Computed values

DFT (PBEsol) predicts that Zr2V2B3 in #12 has a volume per atom of 13.3 Å3/atom. r²SCAN+rVV10 gives VOCl2 in C2/m an E_f of -1.95 eV per atom. In experiments on VOCl2 (Immm), the formation enthalpy is -165 kcal/mol (298 K). DFT (PBEsol) predicts that In2Al3PAs4 in Imm2 has a volume per atom of 24.3 Å3/atom. rev-vdW-DF2 gives GeSe2 in #205 a calculated E_gap of 0.00 eV. As measured, GeSe2 (amorphous) has an optical gap of 2.2 eV (optical absorption). r²SCAN+D3(BJ) gives 1T-NbSe2 in P-3m1 a volume per atom of 21.9 Å3/atom. As measured, NbSe2 (P-6m2) has a volume of 22.24 Å³/atom (diffraction). TASK predicts that In8P7Sb in #115 has a directionally averaged hole effective mass (harmonic mean) of 0.201 m₀. DFT (PBEsol) predicts that PbSnMg2Se4 in #160 (remark: doubtful: the gap is so narrow that the bands may be inverted) has a directionally averaged hole effective mass (harmonic mean) of 0.188 m₀. DFT (PBEsol) predicts that Mg2ZrTiO6 in #146 ((11-20)-plane biaxial strain: -2.4%) (remark: doubtful) has a directionally averaged hole effective mass (harmonic mean) of 2.657 m₀. DFT (r2SCAN) predicts that NbMo3CN3 in #156 has a cell length a of 2.895 Å, a length of lattice vector c of 11.45 Å, a density ρ of 8.688 g/cm³ and an average nearest-neighbour interatomic distance of 2.164 Å. WC gives Ni7Pd2 in P-31m a density of states N(E) averaged over approximately EF ± 0.2 eV of 1.687 states/eV per atom, a spin polarization near EF of -78.94 % and a largest local magnetic moment (spin contribution) of 0.727 Bohr magnetons. hybrid DFT (HSE06) gives Pb3MgS4 in #123 ((001)-plane biaxial strain: +3%) a calculated E_gap of 0.92 eV. r²SCAN+D3(BJ) gives delta-VPO5 (-1% strain applied along the [001] axis) an effective mass of electrons of 2.85 m₀. DFT (LDA) gives γ-ZrH a volume per atom of 12.4 Å3/atom. When it is measured, the volume is 13.01 Å³/atom (diffraction). HSE06+D3(BJ) gives CH3SiNO in #62 (at a pressure of 6 GPa) a calculated minimum vertical band gap of 6.593 eV. DFT (r2SCAN) gives Pd8AuGe2 in #12 ((001)-plane biaxial strain: +1.5%) a cell length a of 14.38 Å, a unit-cell parameter b of 4.059 Å, a length of lattice vector c of 6.363 Å, a density ρ of 11.59 g/cm³, an average nearest-neighbour interatomic distance of 2.490 Å and a shortest Ge–X distance (X in the first shell) of 2.412 Å. EAM (force field) gives Cu3Al5 in #12 (at a pressure of 4 GPa) a volume per atom of 13.1 Å3/atom. hybrid DFT (HSE06) predicts that Zr2SnB in #166 (remark: doubtful: it includes the strain energy of another functional's geometry) has an E_f of -0.67 eV per atom. DFT (PBEsol) gives Pb2BiTaO6 in #12 ((100)-plane biaxial strain: -1%) a cell length a of 10.09 Å, a unit-cell parameter b of 5.813 Å, a length of lattice vector c of 6.028 Å, a density ρ of 10.18 g/cm³, an average nearest-neighbour interatomic distance of 2.126 Å and a shortest Pb–X distance (X in the first shell) of 2.490 Å. GW (G0W0@r²SCAN) gives BaLi2GeSSe3 in #1 a calculated E_gap of 3.15 eV. DFT (PBEsol) predicts that Mn2Rh3Ge in #164 has a lowest optical phonon frequency at Γ (imaginary shown as negative) of 146.1 cm^-1. PET-OMat-S+D3(BJ) (machine-learned potential) predicts that Hf2SnS5Se in #156 has an E_f of -1.26 eV per atom. DFT (r2SCAN) predicts that Zr2TiCrN4 in #74 has a volume per atom of 10.7 Å3/atom. DFT (r2SCAN) gives NbMoRuCo in F-43m (-2.4% uniaxial strain along [111]) a net spin moment of 0.73 μB per atom. DFT (PBEsol) predicts that Cu2CdPbS3Te in #8 has a θD from the mean sound velocity of 204.7 K.